First-principles data

GGA-PBEsol run on cadmium aluminum selenide (space group No. 141), substitutional silver on the cadmium site (Ag_Cd), 1 of 4 replaced finished: length of lattice vector a = 7.609 Å, length of lattice vector c = 10.85 Å, ⟨dNN⟩ (dopant site, 4-fold coordination) = 2.559 Å, volumetric strain based on volume per atom = -0.861 %
HSE06@PBE run on (11-20)-oriented lanthanum yttrium oxide surface (space group No. 156), 3.8-Å-thick slab finished: calculated VBM–CBM gap = 4.33 eV
r²SCAN run on (110)-oriented silica surface (space group No. 82), 12.5-Å-thick slab (remark: doubtful: it includes the strain energy of another functional's geometry) finished: specific surface energy = 1.79 J m-2; vs measured: SiO2 (amorphous): mean surface energy 0.259 J/m² (296 K, surface in air, HF solution calorimetry)
GGA-PBE run on ZrZn4P2As2 (space group No. 123), neutral zinc antisite on the zirconium site (Zn_Zr), periodic cell with 36 atoms finished: mean radial shift ⟨Δr⟩ of the defect's first neighbours (negative if inward) = 0.017 Å, maximum host-atom displacement = 0.182 Å
HSE run on (111)-oriented cesium hexachlorogermanate surface (space group No. 225), 5.9-Å-thick slab finished: calculated VBM–CBM gap = 3.87 eV
GGA-PBEsol run on (001)-oriented LaSrI4 surface (space group No. 15), 12.4-Å-thick slab finished: calculated minimum vertical band gap = 0.408 eV
GGA-PBEsol run on Co3Cu (space group Pm-3m) finished: volume per atom = 10.8 Å3/atom
RPBE run on (100)-oriented monoclinic AlGaO3 surface (space group No. 12), 5.8-Å-thick slab finished: electron affinity = 3.28 eV
GGA-PBE run on TiHf2Si3O12 (space group No. 3) (remark: doubtful: it includes the strain energy of another functional's geometry) finished: E_form = -2.91 eV/atom
PET-OMat-S (machine-learned potential) run on aluminium sulfide (space group No. 9), neutral copper interstitial defect (Cu_i), S-rich case, periodic cell with 30 atoms finished: formation enthalpy = 0.49 eV
GGA-PBE run on (100)-oriented NiFeSi2 surface (space group No. 4), 4.5-Å-thick slab (remark: doubtful: the gap is so narrow that the bands may be crossed or inverted) finished: calculated minimum vertical band gap = 0.243 eV
PBEsol+D3(BJ) run on potassium hexafluorobismuthate (space group No. 206), substitutional cesium on the potassium site (Cs_K), 1 of 4 replaced (remark: doubtful: it includes the strain energy of another functional's geometry) finished: substitutional energy = -0.07 eV
DFT-LDA run on (101)-oriented ordered Mg2Si0.5Ge0.5 surface (space group No. 123), 14.5-Å-thick slab finished: specific surface energy = 0.69 J m-2
PBE+D3(BJ) run on ordered Hf0.5Zr0.5SSe (space group No. 164), neutral sulfur vacancy defect (v_S), periodic cell with 24 atoms (remark: doubtful: the moment doesn't fit the electron count, so bands are partly filled on this k-mesh) finished: total magnetization of the cell = 1.784 μB, maximum atom-resolved spin moment = 0.258 μB
WC run on Pt2ZnCoO4 (space group P2/m), N substituting for O (next to 1 Co, 1 Pt and 2 Zn), 1 in 16 (remark: doubtful: it includes the strain energy of another functional's geometry) finished: substitutional energy = 2.41 eV
GGA-PBEsol run on CuPt-type In0.5Ga0.5As finished: E_form = -0.23 eV/atom
HSE run on ordered SnCd0.5Zn0.5O2 (space group No. 123) finished: calculated VBM–CBM gap = 0.00 eV
GGA-PBE run on (100)-oriented GaPd2Sb surface (space group No. 31), 5.6-Å-thick slab finished: N(E) within ~0.2 eV of EF = 0.558 states/eV per atom
GGA-PBEsol run on Ta4ZrC5 (space group No. 87), neutral oxygen interstitial defect (O_i), vs. pure elements, 30 atoms/cell finished: formation enthalpy = 1.60 eV
HSE06@PBE run on (001)-oriented pyrite-type ruthenium diselenide surface, 11.9-Å-thick slab finished: calculated minimum vertical band gap = 1.190 eV
GGA-PBEsol run on lithium hexafluoroniobate (space group No. 148), neutral lithium vacancy defect (v_Li), vs. pure elements, 32 atoms/cell finished: formation enthalpy = 7.98 eV
PBE+D3(BJ) run on Mg2Ge3O8, (100) film, about 10 Å thick (on the ordered crystal's own axes), with Sn for the outermost Mg finished: electron affinity = 2.67 eV
GGA-PBEsol run on In5PAsSb3 (space group R3m), (11-20) surface, 4.5 Å film finished: calculated VBM–CBM gap = 1.27 eV
r²SCAN run on NiSr2TeO6 (space group No. 87), substitutional lanthanum on the strontium site (La_Sr), 1 of 10 replaced (remark: not the ground state) finished: total magnetization of the cell = 9.074 μB, maximum atom-resolved spin moment = 1.576 μB
DFT-LDA run on manganese(II) sulfide (space group No. 166), substitutional arsenic on the sulfur site (As_S), 1 of 14 replaced (remark: doubtful: it includes the strain energy of another functional's geometry) finished: substitutional energy = 2.01 eV
HSE06@PBE run on (100)-oriented ordered Ge0.5Si0.5O2 surface (space group No. 65), 15.2-Å-thick slab finished: electron affinity = 4.53 eV
PBE+D3(BJ) run on Sn3S5Se (space group No. 156), substitutional arsenic on the sulfur site (As_S) (site 1 of 5), 1 of 20 replaced finished: substitutional energy = 1.81 eV
SevenNet-l3i5 (machine-learned potential) run on TaTiO4 (space group No. 31) finished: volume per atom = 11.5 Å3/atom
MEAM (force field) run on Fe3Mn2 (space group No. 12) finished: incompressibility = 150 GPa; vs measured: Fe3Mn2 (alloy, Fm-3m): bulk modulus 123 GPa (293 K, ultrasonic pulse-echo overlap)
r²SCAN+D3(BJ) run on 2H-gallium(II) sulfide, two-dimensional (2D) nanosheet, 2-layer slab finished: ionization energy = 6.22 eV; vs measured: GaS (P63/mmc): ionisation energy 6.5 eV (ultraviolet photoemission in ultrahigh vacuum)
GGA-PBE run on Sc4BaSi3 (space group No. 123), substitutional manganese on the scandium site (Mn_Sc), x_Mn = 12.5% finished: length of lattice vector a = 4.562 Å, length of lattice vector c = 8.935 Å, ⟨dNN⟩ (dopant site, 9-fold coordination) = 2.975 Å, volumetric strain based on volume per atom = -2.503 %
PBE+D3(BJ) run on ordered GaSe0.625S0.375 (space group No. 8), neutral selenium vacancy defect (v_Se) (site 1 of 5), vs. pure elements, 32 atoms/cell finished: formation enthalpy = 2.88 eV